Computed values

* In9SnBi2 (P4/mmm), -0.5% biaxial strain in the (001) plane: r2SCAN atomic volume 27.6 Å3/atom
* tetragonal Ni2Sb2Zr (I4/mmm, #139): PET-OMat-S (machine-learned potential) elastic stiffness constant C44 17.55 GPa, ν_VRH 0.400, longitudinal wave velocity of the polycrystalline aggregate 4.271 km s⁻¹, polycrystalline transverse sound velocity 1.744 km s⁻¹, elastic Debye temperature θD 223.2 K
* Ru4CoPtAl6 (P4/mmm): PET-OMat-S (machine-learned potential) (remark: without LO-TO splitting) top zone-centre optical mode 360 cm⁻¹
* FeAgCu2 (I-4m2): HSE06 total magnetic moment per atom 0.85 Bohr magnetons per atom
* hexagonal lead monosulfide (P63mc, #186), (0001) biaxial strain, ε = +1%: r2SCAN+rVV10 perpendicular strain ε⊥ along the (0001) normal -1.561 %
* orthorhombic Hf3NiPt2Si3 (Imm2, #44): r2SCAN direction-averaged hole mass mh (harmonic mean) 0.581 mₑ
* TaFe2 (Fd-3m): r2SCAN elastic stiffness constant C44 120.8 GPa, maximum local spin moment 2.392 Bohr magnetons, ν_VRH 0.282, longitudinal wave velocity of the polycrystalline aggregate 5.270 km s⁻¹, polycrystalline transverse sound velocity 2.905 km s⁻¹, elastic Debye temperature θD 405.6 K
* monoclinic Al3Cd2VZn (C2/m, #12): PBEsol mean Al-site bond distance (CN = 10) 2.780 Å
* stannite Cu2MnSnS4 (I-42m): WC total magnetic moment per atom 0.59 Bohr magnetons per atom; vs expt.: saturation moment per atom 0.5875 μB (in a saturating field, 1.4 K, vibrating-sample magnetometry)
* hexagonal vanadium(IV) telluride (P63mc, #186), (0001) biaxial strain, ε = +1.5%: rev-vdW-DF2 lattice parameter a 3.637 Å, length of lattice vector c 13.29 Å, density ρ 6.681 g/cc, average nearest-neighbor distance 2.702 Å, shortest Te–neighbor distance in the first coordination shell 2.701 Å, longest Te–neighbour distance in the first coordination sphere 2.706 Å
* Ti2TaC (P63/mmc): r2SCAN atomic volume 14.3 Å3/atom
* monoclinic AgCd2Cu3S8Si2 (C2, #5): WC calculated Eg^dir 0.836 eV
* TaCo (Pm-3m), -3% biaxial strain in the (001) plane: SOGGA (remark: not the ground state; doubtful) magnetocrystalline anisotropy energy E_MCA (positive favors an easy axis) 0.442 meV atom⁻¹, K_MCA (> 0 for an easy axis) 5.103 MJ/m³
* orthorhombic MoSi4Ti3 (Pmmm, #47): r2SCAN average DOS within approximately ±0.2 eV of the Fermi level 0.551 states/eV per atom
* half-Heusler NiPbTi: SCAN atomic volume 17.6 Å3/atom
* monoclinic As3N5 (C2/c, #15), under 10 GPa pressure: r2SCAN (remark: doubtful: the cell's symmetry or starting geometry may have kept it from a lower structure) calculated Eg^dir 1.856 eV
* Ta2Sn2S6TeSe (Cm): PET-OMAD-S (machine-learned potential) atomic volume 23.8 Å3/atom
* Sc3Ni (Cmcm), -4.5% biaxial strain in the (001) plane, other dimensions held: MACE-MPA-0 (machine-learned potential) E_strain 38.28 meV atom⁻¹, average of the two in-plane principal stresses (tension taken as positive) -7.410 GPa
* monoclinic CaCd5Se6 (C2/m, #12): PET-OMat-S (machine-learned potential) bulk elastic modulus 53 GPa
* trigonal Ni5Rh4Ru (P3m1, #156), (0001) biaxial strain, ε = +1.5%: r2SCAN calculated electronic band gap 0.00 eV
* rhombohedral cadmium thioindate (R-3m, #166), fixed CdBi2S4 cell: r2SCAN+D3(BJ) (remark: doubtful) direction-averaged hole mass mh (harmonic mean) 1.196 mₑ; vs expt.: unstrained CdIn2S4 (Fd-3m): hole mass 0.3 m_e
* trigonal BiCl6MnRb (P312, #149): r2SCAN0 maximum local spin moment 4.595 Bohr magnetons
* cubic Ni5Pt3Sn4Zr4 (P-43m, #215): PET-OMat-S (machine-learned potential) formation enthalpy -0.59 eV per atom
* C6H5NO2 (P-1), at 2 GPa: rVV10 (remark: doubtful: two programs disagree under rVV10) atomic volume 8.5 Å3/atom; vs expt.: C6H5NO2 (P-1) at ambient pressure: volume 9.83 Å³/atom (293 K, diffraction)
* rhombohedral Hg5Mg3S8 (R3m, #160), under 1 GPa pressure: HSE06 lattice parameter a 4.107 Å, length of lattice vector c 79.93 Å, density ρ 5.684 g/cc, average nearest-neighbor distance 2.488 Å, shortest Hg–neighbor distance in the first coordination shell 2.535 Å, longest Hg–neighbour distance in the first coordination sphere 2.552 Å
* monoclinic GePt4Si2SnZr4 (Pm, #6), uniaxial strain ∥ [001]: -1.2%: r2SCAN atomic volume 19.7 Å3/atom
* Hg2Zn3SSe4 (R3m): Stillinger-Weber (force field) elastic stiffness constant C44 22.15 GPa, ν_VRH 0.322, longitudinal wave velocity of the polycrystalline aggregate 3.914 km s⁻¹, polycrystalline transverse sound velocity 2.004 km s⁻¹, elastic Debye temperature θD 230.9 K
* monoclinic sodium manganese(III) oxide (P2/c, #13), +1.5% [001] uniaxial strain, lateral dimensions fixed: HSE06 calculated electronic band gap 3.48 eV
* orthorhombic Ni5Ti (Cmmm, #65), (001) biaxial strain, ε = -0.75%: MEAM (force field) atomic volume 11.5 Å3/atom
* monoclinic GaO3Sb (Cm, #8): DSH calculated electronic band gap 4.52 eV
* monoclinic calcium metavanadate (C2/m, #12): r2SCAN calculated Eg^dir 3.175 eV
* rhombohedral cadmium monosulfide (R3m, #160): Stillinger-Weber (force field) atomic volume 24.8 Å3/atom; vs expt.: CdS (F-43m): volume 24.81 Å³/atom (diffraction)